Calculated properties

| formula | space group | system | observed | functional | remark | result |
|---|---|---|---|---|---|---|
| MgGa3ZrN5 | R3m, no. 160 | - | - | r²SCAN | - | volume 11.9 Å³/atom |
| Si3F10 | P2_1, no. 4 | - | - | r²SCAN | - | computed Kane energy of the transition across the least direct gap 0.06 eV |
| Y2VO5 | Pnma, no. 62 | - | - | r²SCAN | - | shear modulus 72 GPa; Young's modulus 184 GPa |
| K3NaHf2O6 | C2/m | temperature: 300 | - | Boltzmann equation in PET-MAD, on a structure that the potential relaxed and DFT didn't | - | share of the lattice thermal conductivity that is tunnelling between modes at 300 K by the Boltzmann equation in a learned potential 7.26 %; share of the heat-carrying phonons' scattering that is by four-phonon collisions at 300 K by the Boltzmann equation in a learned potential 7.6 %; free path beyond which half of the heat is carried at 300 K by the Boltzmann equation in a learned potential 24.5 nm; lattice thermal conductivity along a at 300 K by the Boltzmann equation in a learned potential 5.62 W/(m K); lattice thermal conductivity along b at 300 K by the Boltzmann equation in a learned potential 4.87 W/(m K); lattice thermal conductivity along c at 300 K by the Boltzmann equation in a learned potential 4.12 W/(m K) |
| Lu2AgSi3 | Imm2, no. 44 | - | - | LDA | - | shear modulus 55 GPa; Young's modulus 142 GPa |
| HfTe4 | P2_1/m, no. 11 | - | - | vdW-DF3-opt2 | - | net magnetic moment 0.00 μB/atom |
| chromium difluoride | P2_1/c, no. 14 | temperature: 300 | - | Boltzmann equation in PET-OMat, on a structure that the potential relaxed and DFT didn't | - | mean lattice thermal conductivity at 300 K by the Boltzmann equation in a learned potential 5.78 W/(m K); lattice thermal conductivity in its best direction at 300 K by the Boltzmann equation in a learned potential 9.39 W/(m K); lattice thermal conductivity in its worst direction at 300 K by the Boltzmann equation in a learned potential 2.77 W/(m K); ratio of the best direction's lattice thermal conductivity to the worst's at 300 K by the Boltzmann equation in a learned potential 3.39; mean lattice thermal conductivity with one isotope of each element at 300 K by the Boltzmann equation in a learned potential 5.79 W/(m K); mean width of the phonons, as a share of their frequency, at 300 K by the Boltzmann equation in a learned potential 3.04 % |
| GaAl3N4 | I-42m | - | - | HSE | - | volume 10.6 Å³/atom |
| TiMoSb3 | P-4c2, no. 116 | - | - | r²SCAN | - | shear modulus 42 GPa; Young's modulus 111 GPa |
| HfTaC2 | R-3m, no. 166 | - | - | r²SCAN | - | phonon-limited resistivity at 300 K along the best direction in r2SCAN 15.27 μΩ cm; ratio of the highest to the lowest resistivity by direction in r2SCAN 1.11; phonon-limited resistivity at 77 K by Ziman's formula in r2SCAN 2.03 μΩ cm; rise of the phonon-limited resistivity with temperature at 300 K in r2SCAN 0.440 % per K; Drude lifetime of the electrons at 300 K in r2SCAN 7.2 fs; plasma energy in r2SCAN 6.45 eV |
| TlIn | I4_1md, no. 109 | - | - | r²SCAN | - | ratio of the second-greatest to the greatest of the three principal plasma energies 1; share of sunlight that a flat surface absorbs 16 %; transmittance of daylight through a film 10 nm thick 16 %; plasmonic quality −ε1/ε2 at 633 nm 1.17; reflectance at 633 nm 80 %; contrast of the reflectance between polarisations at 633 nm 3 points |
| In2MoN4 | Fd-3m, no. 227 | - | - | HSE | - | computed band gap 2.10 eV |
| CuTcO4 | Cmcm, no. 63 | temperature: 300 | - | Boltzmann equation in r2SCAN+U | - | mean width of the phonons, as a share of their frequency, at 300 K by the Boltzmann equation in r2SCAN+U 8.29 % |
| Hf3Te4 | P6_3/m, no. 176 | (11-20) surface | - | r2SCAN+rVV10 | - | work function 4.04 eV |
| ScNiIn | P-62m, no. 189 | (10-11) surface, without spin polarization | - | LDA | - | surface energy 1.59 J/m2 |
| NiRhIn2 | P4/mmm, no. 123 | - | - | r2SCAN+rVV10 | - | formation energy -0.32 eV/atom |
| Na7Ca2Pd | P4/nmm, no. 129 | - | - | r²SCAN | - | formation energy -0.14 eV/atom |
| CaNiO3 | Cmcm, no. 63 | - | - | r2SCAN, quasi-harmonic to first order | - | mean linear thermal expansion at 300 K by r2SCAN 8.3 10⁻⁶/K; mean linear thermal expansion from 300 to 1000 K by r2SCAN 10.2 10⁻⁶/K; mean Grüneisen parameter at 300 K by r2SCAN 1.37; thermal pressure coefficient at 300 K by r2SCAN 4.22 MPa/K |
| SrCuPH | P4/nmm, no. 129 | - | - | r2SCAN+rVV10 | - | net magnetic moment 0.00 μB/atom |
| Cd2ZnAs6 | F222 | - | - | r2SCAN+rVV10 | - | shear modulus 25 GPa; Young's modulus 64 GPa |
| barium manganate(V) | R-3m, no. 166 | - | - | r2SCAN+U | - | shear modulus 35 GPa; Young's modulus 91 GPa |
| Ca2NiS | Cmcm, no. 63 | - | - | r²SCAN | - | shear modulus 32 GPa; Young's modulus 79 GPa |
| Cu2ZnGeO4 | P2/m, no. 10 | temperature: 300 | - | Boltzmann equation in r2SCAN | - | mean lattice thermal conductivity at 300 K by the Boltzmann equation in r2SCAN 13.54 W/(m K); lattice thermal conductivity in r2SCAN at 300 K in the worst direction 8.28 W/(m K); ratio of the lattice thermal conductivity in r2SCAN at 300 K in the best direction to that in the worst 2.5; mean width of the phonons, as a share of their frequency, in r2SCAN at 300 K 1.9 %; share of the lattice thermal conductivity that is tunnelling between modes at 300 K by the Boltzmann equation in r2SCAN 2.00 % |
| Cu12MgAl3S15Cl | R3m, no. 160 | - | - | r2SCAN, for the best-conducting or the mean polarisation | - | energy of the lowest plasmon for the best-conducting or the mean polarisation 1.93 eV |
| Na2SnGeI3Br3 | P21/m | - | - | DD-r2SCANH with spin-orbit coupling | - | excess of the least direct gap over the band gap by DD-r2SCANH 0.13 eV |
| CeHf2O6 | P-31m | temperature: 300 | - | Boltzmann equation in PET-OMat, on a structure that the potential relaxed and DFT didn't | - | mean lattice thermal conductivity at 300 K by the Boltzmann equation in a learned potential 7.06 W/(m K); lattice thermal conductivity in its best direction at 300 K by the Boltzmann equation in a learned potential 7.49 W/(m K); lattice thermal conductivity in its worst direction at 300 K by the Boltzmann equation in a learned potential 6.21 W/(m K); ratio of the best direction's lattice thermal conductivity to the worst's at 300 K by the Boltzmann equation in a learned potential 1.21; mean lattice thermal conductivity with one isotope of each element at 300 K by the Boltzmann equation in a learned potential 7.08 W/(m K); mean width of the phonons, as a share of their frequency, at 300 K by the Boltzmann equation in a learned potential 2.13 % |
| Ca2Mg(CO3)3 | P2_12_12_1, no. 19 | temperature: 300 | - | Boltzmann equation in r2SCAN | - | mean width of the phonons, as a share of their frequency, at 300 K by the Boltzmann equation in r2SCAN 8.60 % |
| Ge4O7F | Imm2, no. 44 | - | - | r²SCAN | - | shear modulus 99 GPa; Young's modulus 254 GPa |
| LiTaIrAl | F-43m | temperature: 300 | - | Boltzmann equation in r2SCAN | - | mean lattice thermal conductivity in r2SCAN at 300 K 37.2 W/(m K); lattice thermal conductivity in its worst direction at 300 K by the Boltzmann equation in r2SCAN 37.19 W/(m K); ratio of the best direction's lattice thermal conductivity to the worst's at 300 K by the Boltzmann equation in r2SCAN 1.00; mean width of the phonons, as a share of their frequency, at 300 K by the Boltzmann equation in r2SCAN 0.39 %; share of the lattice thermal conductivity that is tunnelling between modes at 300 K by the Boltzmann equation in r2SCAN 0.62 % |
| MoPt2-type CrNi2 | - | - | - | r²SCAN | - | bulk modulus 182 GPa |
| Dy2MgSi2 | P4/mbm, no. 127 | - | volume = 21.36 Å³/atom (diffraction) | r²SCAN | - | volume 21.5 Å³/atom |
| HfVO3 | R3c | temperature: 300 | - | Boltzmann equation in r2SCAN+U | without scattering by spins | mean lattice thermal conductivity in r2SCAN+U at 300 K 19.1 W/(m K); lattice thermal conductivity in its worst direction at 300 K by the Boltzmann equation in r2SCAN+U 17.67 W/(m K); ratio of the best direction's lattice thermal conductivity to the worst's at 300 K by the Boltzmann equation in r2SCAN+U 1.24 |